How well do first-principles methods describe PtTe (P63/mmc)?

Lattice constant a: calculated: r²SCAN 4.24 Å; GGA-PBEsol 4.222 Å; PBE+D3(BJ) 4.207 Å; GGA-PBE 4.295 Å | measured: 4.138 Å (NiAs type); 4.14 Å (NiAs type (B8)); 4.111 Å (diffraction)
Lattice constant c: calculated: GGA-PBEsol 5.545 Å; PBE+D3(BJ) 5.579 Å; GGA-PBE 5.622 Å; r²SCAN 5.62 Å | measured: 5.46 Å (NiAs type (B8)); 5.446 Å (diffraction)
Volume: calculated: PBE+D3(BJ) 21.38 Å³/atom; WC 21.96 Å³/atom; r²SCAN+rVV10 21.62 Å³/atom; PET-MAD-S 1.6 (machine-learned potential) 21.9 Å³/atom; GGA-PBEsol 21.39 Å³/atom; HSE 21.56 Å³/atom; r²SCAN 21.89 Å³/atom; LDA 20.85 Å³/atom; SevenNet-l3i5 (machine-learned potential) 22.32 Å³/atom; vdW-DF-cx 22.21 Å³/atom; GGA-PBE 22.21 Å³/atom; AM05 21.27 Å³/atom; MACE-MPA-0 (machine-learned potential) 22.61 Å³/atom; CHGNet 0.3.0 (machine-learned potential) 22.33 Å³/atom | measured: 19.93 Å³/atom (diffraction)